When triclinic Cs₂Bi₂O₅ (space group No. 1) (-2.25% uniaxial strain along [100]) is calculated with PBEsol, the average volume per atom is 23.2 Å^3/atom. We ran SCAN on trigonal Sn₂TeS₆ (space group No. 162) and found that its conduction-band effective mass is 0.59 m0. When Mg4PdAg2 (space group R-3m) is calculated with SevenNet-0 (machine-learned potential), the G_Hill is 17.81 GPa, the Young's modulus E in the Hill approximation is 48.06 GPa, the elastic constant C11 is 85.15 GPa, the elastic constant C12 is 48.47 GPa, the elastic constant C13 is 33.02 GPa and the elastic constant C33 is 80.38 GPa. When Co6ZnGaSn4 (space group P6/mmm) (on the lattice of Co6ZnGaGe4) is calculated with GAM, the net spin moment is 0.23 μB per atom. When Pd4AuCu (space group P4/mmm) is calculated with LDA (VWN), the D(E) averaged from about 0.2 eV below to about 0.2 eV above EF is 1.371 states/eV per atom. We ran DD-RSH-CAM on rhombohedral ordered Sc₀.₅In₀.₅N (space group No. 166) (+2.4% biaxial strain in the (0001) plane, other dimensions held) and found that its calculated Eg^dir is 2.949 eV. We ran r2SCAN on rhombohedral RbNaCdSnCl₆ (space group No. 146) and found that its hole effective mass mh* harmonically averaged over directions is 1.190 m0. We ran SOGGA11 on Sc6In3PN2 (space group C2/m) and found that its formation energy is -1.11 eV per atom. We ran PBEsol on CsAg2CeCl6 (space group R3) (remark: doubtful) and found that its calculated band gap is 0.30 eV. When rhombohedral TaNiCo₃Cu (space group No. 160) is calculated with r2SCAN, the net spin moment is 0.73 μB per atom. When cubic MgIn₃O (space group No. 221) is calculated with r2SCAN, the frequency of the lowest Γ-point optical mode (negative values denote imaginary frequencies) is -124.8 cm⁻¹. When cubic Cs₃TeO₄F (space group No. 215) is calculated with HSE06, the calculated Eg^dir is 5.114 eV. We ran HSE12s on paramontroseite VO2 (space group Pnma) (-2.4% biaxial strain in the (010) plane) and found that its maximum spin magnetic moment on a single atom is 0.874 Bohr magnetons, its elastic strain energy is 9.939 meV/atom and its average in-plane stress (σxx + σyy)/2 (tensile > 0) is -5.810 GPa. We ran N12 on orthorhombic ordered Mg₀.₂₅Cd₀.₂₅Zn₀.₅O (space group No. 65) and found that its average volume per atom is 10.3 Å^3/atom. We ran r2SCAN on CaFe2Si2 (space group I4/mmm) (-1% uniaxial strain along [100]) and found that its net spin moment is 0.81 μB per atom. We ran PBEsol on monoclinic MoBiAs (space group No. 12) and found that its formation energy is 0.13 eV per atom. When tetragonal ordered In₀.₂₅Ga₀.₅Al₀.₂₅As (space group No. 82) is calculated with PET-OMAD-S (machine-learned potential), the compression modulus is 61 GPa. We ran CHGNet 0.3.0 (machine-learned potential) on tetragonal CsSrH₂F (space group No. 123) and found that its average volume per atom is 23.2 Å^3/atom. We ran SevenNet-l3i5 (machine-learned potential) on hexagonal WCoGe (space group No. 186) and found that its formation energy is -0.11 eV per atom. When trigonal ordered HfS₀.₅SeTe₀.₅ (space group No. 156) is calculated with r²SCAN+D3(BJ), the unit-cell edge length a is 3.768 Å, the lattice constant c is 12.59 Å, the ρ is 7.234 g cm⁻³, the average nearest-neighbor distance is 2.660 Å, the shortest Se–neighbor distance in the first coordination shell is 2.645 Å and the longest Se–X distance (X = first-shell neighbor) is 2.686 Å. We ran PBEsol on tetragonal MgGa₂SiN₄ (space group No. 121) (at 3 GPa) and found that its frequency of the lowest Γ-point optical mode (negative values denote imaginary frequencies) is 206.8 cm⁻¹, its orientationally averaged electronic relative permittivity εr,∞ is 5.144, its directionally averaged long-wavelength refractive index is 2.268 and its birefringence n∥ − n⊥ relative to the optic axis is 0.021. We ran r2SCAN on tetragonal TiMoGe (space group No. 139) and found that its D(E) averaged from about 0.2 eV below to about 0.2 eV above EF is 0.617 states/eV per atom, its ħω_p (directional average) is 4.245 eV, its ωp (basal plane) is 4.233 eV, its Drude plasma energy ħω_p along the c axis is 4.268 eV, its orientation-averaged ρλ product is 12.77 10⁻¹⁶ Ω m² and its ab-plane ρ × λ is 12.91 10⁻¹⁶ Ω m². Measurements on NiS (P63/mmc) find a volume of 13.71 Å³/atom (300 K, diffraction). We ran HSE06 on alpha-nickel(II) sulfide and found that its average volume per atom is 13.0 Å^3/atom. When LuBS3 (space group C2/m) (on the lattice of LaBS3) is calculated with TASK, the calculated Eg^dir is 3.293 eV.